DFT results

Formula	Space group	Case	Functional	Result	experiment
LaAuSb2	P4/nmm	Y substitutional on La (YLa), 12.5% Y doping	LDA	lattice constant a 4.387 Å; lattice constant c 10.21 Å; mean distance from the doped site to its 12 nearest neighbours 3.269 Å; change in volume per atom -0.994 %	-
tantalum(V) oxide	Cmmm	Sn substitutional on Ta (SnTa), 1 in every 8 substituted	LDA	lattice constant a 3.835 Å; lattice constant b 13.01 Å; lattice constant c 3.857 Å; mean distance from the doped site to its 6 nearest neighbours 2.040 Å; change in volume per atom 1.085 %	-
Ge4SSeTe2	Pm	-	rev-vdW-DF2	lattice constant a 4.313 Å; lattice constant b 4.037 Å; lattice constant c 11.63 Å; density 5.462 g/cm³; mean distance to the nearest neighbour 2.624 Å; β of the conventional cell 99.54 °	-
Mg3Zn3S5Se	P3m1	Sb substitutional on Zn (SbZn) (site 1 of 3), 1 in every 12 substituted	PBEsol	lattice constant a 3.957 Å; lattice constant c 19.41 Å; mean distance from the doped site to its 4 nearest neighbours 2.704 Å; change in volume per atom 2.509 %	-
In6Ga6TeS2Se9	P31m	Bi substitutional on Se (BiSe) (site 1 of 4), 1 in every 9 substituted	PBE+D3(BJ)	lattice constant a 6.708 Å; lattice constant c 17.04 Å; mean distance from the doped site to its 3 nearest neighbours 2.911 Å; change in volume per atom 1.987 %	-
Ga5AlAsSb5	Cm	Sn substitutional on Ga (SnGa) (site 4 of 5), 10% Sn doping	PBE	lattice constant a 16.16 Å; lattice constant b 4.405 Å; lattice constant c 10.40 Å; mean distance from the doped site to its 4 nearest neighbours 2.826 Å; change in volume per atom 2.419 %	-
GeSi2N4	R3m	O substituting for N (site 1 of 4), 1 in 16	PBEsol	lattice constant a 5.594 Å; lattice constant c 13.84 Å; mean distance from the doped site to its 4 nearest neighbours 2.003 Å; change in volume per atom 1.089 %	-
Ca2GaSn	Amm2	-	PBEsol	lattice constant a 4.312 Å; lattice constant b 4.533 Å; lattice constant c 11.27 Å	-
SnCdSeTe	R3m	In substitutional on Sn (InSn), 1 in every 7 substituted	rVV10	lattice constant a 4.343 Å; lattice constant c 21.07 Å; mean distance from the doped site to its 6 nearest neighbours 3.137 Å; change in volume per atom -0.332 %	-
SiC	C2/m	B substituting for Si (3-fold site), 1 in 36	r2SCAN	lattice constant a 10.10 Å; lattice constant b 3.072 Å; lattice constant c 5.582 Å; mean distance from the doped site to its 3 nearest neighbours 1.762 Å; change in volume per atom -1.208 %	-
LiLaGa6	P4/mmm	-	PBEsol	lattice constant a 4.292 Å; lattice constant c 8.058 Å; density 6.311 g/cm³; mean distance to the nearest neighbour 2.839 Å; mean distance from Ga to its 12 nearest neighbours 2.978 Å	-
Pd2Ga9Pb	P4/m	two widely spaced dopants	PBEsol	lattice constant a 6.490 Å; lattice constant c 10.43 Å; shortest distance between the two Pb atoms 5.214 Å	-
MnP-type nickel monogermanide	-	-	PBEsol	lattice constant a 5.316 Å; lattice constant b 3.440 Å; lattice constant c 5.734 Å	a = 5.381, b = 3.428, c = 5.811 Å (diffraction, on the paper's own axes)
NbMoS3Se	P3m1	P substitutional on S (PS) (site 1 of 3), 1 in every 12 substituted	r²SCAN+D3(BJ)	lattice constant a 3.295 Å; lattice constant c 12.27 Å; mean distance from the doped site to its 3 nearest neighbours 2.423 Å; change in volume per atom -0.351 %	-
Sn2PtS5Se	P3m1	Fe substitutional on Pt (FePt), 1 in every 4 substituted	rev-vdW-DF2	lattice constant a 3.660 Å; lattice constant c 16.76 Å; mean distance from the doped site to its 6 nearest neighbours 2.340 Å; change in volume per atom -1.267 %	-
BaSrGa3Al	P3m1	La substitutional on Sr (LaSr), 1 in every 4 substituted	PBEsol	lattice constant a 4.382 Å; lattice constant c 9.689 Å; mean distance from the doped site to its 12 nearest neighbours 3.392 Å; change in volume per atom -1.262 %	-